Crystal, Symmetry, Theory, Remark, ΔHf [eV per atom], experimental value
potassium cobalt fluoride K3CoF6, No. 225, DFT (PBEsol), -, -2.38, -
Ba10P5ClBr4, No. 166, AM05, doubtful: it includes the strain energy of another functional's geometry, -1.75, -
PdCdP4, Pc, DFT (PBEsol), -, -0.18, -
Zn2SSe, P3m1, DFT-LDA, -, -0.76, -
2H-WTe2, No. 194, PET-MAD-S 1.6 (machine-learned potential), doubtful: it includes the strain energy of another functional's geometry, -0.07, "WTe2 (Pmn21): formation enthalpy -38 kJ/mol (single crystal, 298.15 K, fluorine combustion calorimetry)"
BaSrHfPbO6, No. 25, r2SCAN meta-GGA, doubtful: it includes the strain energy of another functional's geometry, -2.83, -
ruthenium cobalt nickel germanide RuCoNiGe6, No. 156, r2SCAN meta-GGA, doubtful: it includes the strain energy of another functional's geometry, -0.07, -
In4Te2SeS, Cm, PBE+D3(BJ), -, -0.38, -
hafnium zinc germanide HfZn2Ge, No. 123, SevenNet-0 (machine-learned potential), -, -0.35, -
intermetallic IrCuAl4, No. 65, PET-OMat-S (machine-learned potential), -, -0.35, -
Hf2ZrNbO8, Cmmm, DFT (PBEsol), -, -3.30, -
ZrSiO4, F-43m, DFT (PBEsol), doubtful: it includes the strain energy of another functional's geometry, -3.00, ZrSiO4 (phase not stated): formation enthalpy -2033 kJ/mol (298 K)
cesium silver bismuth iodide Cs2AgBiI6, No. 123, DFT (PBEsol), -, -0.99, -
lead mercury telluride PbHgTe2, No. 166, DFT (PBE), doubtful: it includes the strain energy of another functional's geometry, -0.16, -
intermetallic CuIn, No. 166, MACE-MPA-0 (machine-learned potential), -, 0.17, -
intermetallic Ta2Co3Ag, No. 166, MACE-MPA-0 (machine-learned potential), -, 0.15, -
CdS, P63mc, DFT (PBE), -, -0.63, CdS (ZnS type): formation enthalpy -162 kJ/mol
ScAlP2, P3m1, DFT (PBEsol), -, -0.69, -
CrBr2, P-3m1, DFT-LDA, doubtful: it includes the strain energy of another functional's geometry, -0.69, "CrBr2 (monoclinic, C2/m): formation enthalpy -72.2 kcal/mol (298 K)"
Hg4SnSe4Te, No. 160, DFT (PBE), -, -0.12, -
indium gallium selenide InGaSe2, No. 187, MACE-MPA-0+D3(BJ) (machine-learned potential), -, -0.54, -
intermetallic FePd, No. 221, DFT (PBE), not the ground state, 0.05, -
BiVAs2Cl2, No. 187, rev-vdW-DF2, doubtful: it includes the strain energy of another functional's geometry, -0.22, -
potassium cobalt iron fluoride K2CoFeF7, No. 74, PBE+U, -, -2.79, -
zirconium tin sulfide ZrSnS4, No. 82, DFT-LDA, -, -0.83, -
intermetallic Ag2PtGa, No. 216, SevenNet-0 (machine-learned potential), -, -0.18, -
vanadium gallium telluride V4GaTe8, No. 216, DFT-LDA, doubtful: it includes the strain energy of another functional's geometry, -0.23, -
intermetallic Ba6Mg14NiCu8, No. 225, DFT (PBE), -, -0.02, -
GaN, P63/mmc, rev-vdW-DF2, -, -0.15, "GaN (P63mc): formation enthalpy -100 kJ/mol, or -0.54 eV/atom"
ScAl2B2N5, R3m, DFT-LDA, doubtful: it includes the strain energy of another functional's geometry, -1.29, -
Pb4HgS4Se, No. 8, PET-OMat-S (machine-learned potential), -, -0.45, -
gallium scandium nitride GaScN2, No. 164, DFT (PBEsol), -, -1.12, -